First-principles data

Cs2PdSe2 (Immm) | HSEsol | theoretical energy band gap 1.88 eV
HfCoSi (001) surface (Pnma), 3.5 Å film | r²SCAN | E_surf 2.58 J/m^2
YCoSi (P4/nmm) | LDA | average DOS within approximately ±0.2 eV of the Fermi level 0.789 states/eV per atom
NaZnP (P63/mmc), Ga substituting for Zn, 1 in 8 | r2SCAN+D4 | energy of substitution 1.22 eV
GaBiO4 (Cmmm) | GGA-PBEsol | shear modulus (VRH average) 72.67 GPa | Young's modulus E in the Hill approximation 190.5 GPa | Poisson's ratio (Voigt–Reuss–Hill average) 0.311 | longitudinal acoustic velocity (polycrystalline average) 5.759 km s⁻¹ | polycrystalline transverse sound velocity 3.016 km s⁻¹ | Debye temperature derived from elastic moduli 440.3 K
BaAgBi (P-6m2), Kr_i^{0} defect, 24-atom cell | OFR2 | average DOS within approximately ±0.4 eV of the Fermi level 0.212 states/eV per atom
Nb6NiCu (100) surface (I4/mmm), 6.9 Å film | r2SCAN+rVV10 | E_surf 2.52 J/m^2
Mn2Pt3Ni5 (P4/mmm), Pd_Ni defect (site 2 of 3), 20% Pd | GGA-PBEsol | cell length a 2.714 angstrom | cell parameter along the c axis 17.35 angstrom | avg. dopant–NN distance (12 neighbors) 2.725 angstrom | change in average atomic volume 3.607 %
La3AgO6 (P2/m) | GGA-PBEsol | theoretical energy band gap 1.17 eV
Ca4MgGa3 (P4/mmm), V_Ga^{0} defect (site 2 of 3), 32-atom cell, from the pure elements | r²SCAN | formation energy E_f 1.65 eV
Hf2ZrTi2S10 (C2/m), ultrathin sheet, 1 layer | SOGGA | valence band maximum below the vacuum level 6.07 eV
β-Lu2Si2O7, Rh_Si defect, 16.7% Rh | GGA-PBEsol (remark: doubtful) | theoretical maximum bandgap in the neighbourhood of the Fermi energy 0.754 eV [experiment: undoped Lu2Si2O7 (C2/m): optical gap 7.15 eV (10 K, exciton peak in synchrotron VUV luminescence excitation)]
Y8IrSi15 (P-6m2) | r2SCAN+rVV10 | average DOS within approximately ±0.4 eV of the Fermi level 0.384 states/eV per atom
SnHf2MoS8 (C2/m) | r²SCAN | cell length a 12.12 angstrom | cell parameter along the b axis 7.268 angstrom | cell parameter along the c axis 7.366 angstrom
UAu2Sn (R-3m), Ni_Au defect, 1 in 16 | LDA | average DOS within approximately ±0.4 eV of the Fermi level 1.862 states/eV per atom | spin polarization P close to the Fermi level 0.31 % | net μ_spin per cell 0.148 Bohr magnetons | highest spin moment of any atom 1.870 Bohr magnetons
Hf2SnS4Se2 (P3m1) | MN15 | theoretical maximum bandgap in the neighbourhood of the Fermi energy 2.697 eV | theoretical HOMO-LUMO energy gap ΔE_HL 2.697 eV